NaAlSnSe4 (I-4, #82); r2SCAN+rVV10; ΔEf: -0.85 eV per atom
Mg2BeAsN (P4/mmm, #123); DFT-r2SCAN; net spin moment: 0.00 Bohr magnetons per atom
NiAs-type ScTe; DFT-r2SCAN; V/N: 25.7 Å³/atom
SrMg2Au (Cmcm, #63); DFT-r2SCAN; D_calc: 5.29 g/cc; decomposition energy (negative if stable): -10 meV atom⁻¹; cohesive energy Ec: 2.66 eV per atom; DOS at EF: 0.51 per eV per atom
Bi2Ti2Po2S3 (P-6m2); rev-vdW-DF2; ΔEf: -0.77 eV per atom
In3AsSe3 (R3m); a calculation of effective masses (r2SCAN on HSE06+D3's structure, without spin-orbit coupling); mean hole effective mass mh*: 1.42 m_0; m*_DOS,e: 0.09 m_0; electron effective mass in the lightest direction: 0.09 m_0; heaviest principal electron mass: 0.10 m_0; energy of the next band above the CBM at the same k-point, relative to the CBM: 1.56 eV; density of states effective mass of holes mdh: 3.16 m_0
scheelite-type AgReO4; G0W0 from r2SCAN (with r2SCAN's spin-orbit coupling added); calculated G0W0+SOC direct band gap: 4.16 eV; calculated ΔEg (direct minus fundamental, SOC-corrected G0W0): 0.12 eV
SbO(PO4) (C2/c, #15); r2SCAN+rVV10; D_calc: 4.49 g/cc; decomposition energy (negative if stable): -105 meV atom⁻¹; cohesive energy Ec: 4.93 eV per atom
CsCl-type MgTl; DFT-r2SCAN; net spin moment: 0.00 Bohr magnetons per atom
Li2PtP (R-3m, #166); DFT-r2SCAN; ΔEf: -0.81 eV per atom
ThCoSn (P-62m, #189); DFT-r2SCAN; ΔEf: -0.43 eV per atom
Ba3Au2Sc2O5 (I4/mmm, #139); DFT-r2SCAN; calculated energy gap: 1.91 eV
CsMg2BiH2 (P-3m1, #164); G0W0 from r2SCAN (with r2SCAN's spin-orbit coupling added); calculated G0W0+SOC direct band gap: 2.05 eV; calculated ΔEg (direct minus fundamental, SOC-corrected G0W0): 0.09 eV
YZrBi (I4/mmm, #139); r2SCAN+rVV10; ΔEf: -0.71 eV per atom
BaCa(CO3)2 (R32, #155); DD-r2SCANH with spin-orbit coupling; calculated energy gap: 8.51 eV
Ca2P2Se6 (P2_1/c, #14); DFT-r2SCAN; calculated Kane energy at the minimum direct band gap: 0.23 eV
Th3CdN (Pm-3m, #221); DFT-r2SCAN; D_calc: 10.89 g/cc; cohesive energy Ec: 5.45 eV per atom; DOS at EF: 0.931 per eV per atom
La2Ir3Be (R-3m); DFT-PBE; ΔEf: -0.61 eV per atom
ThNi2Si2 (I4/mmm, #139); DFT-PBEsol; D_calc: 8.70 g/cc; DOS at EF: 0.53 per eV per atom [expt.: density = 8.49 g/cm³ (ThCr2Si2 type, X-ray density, X-ray diffraction)]
Sr2Pb2Al2O7 (P-3m1, #164); DFT-HSE06; net spin moment: 0.00 Bohr magnetons per atom
CaMgHg (Pnma, #62); DFT-r2SCAN; solar absorption efficiency of a flat surface: 28 %; localized surface plasmon resonance quality factor −ε1/ε2 at 350 nm: 1.10; R at 350 nm: 59 %; light transmittance τv of a layer of thickness 10 nm under daylight illumination: 32 %; 350 nm reflectivity contrast between light polarizations: 19 points
InGaS3 (Ama2, #40); DFT-HSE06; calculated energy gap: 2.64 eV [expt.: InGaS3 (P61): band gap = 2.73 eV (imaging spectroscopic ellipsometry)]
MgHgCr2O8 (C2/m, #12); r2SCAN+rVV10; calculated energy gap: 1.99 eV
SbBrF2 (Pmn2_1, #31); r2SCAN+rVV10; D_calc: 4.42 g/cc; decomposition energy (negative if stable): 33 meV atom⁻¹; cohesive energy Ec: 3.37 eV per atom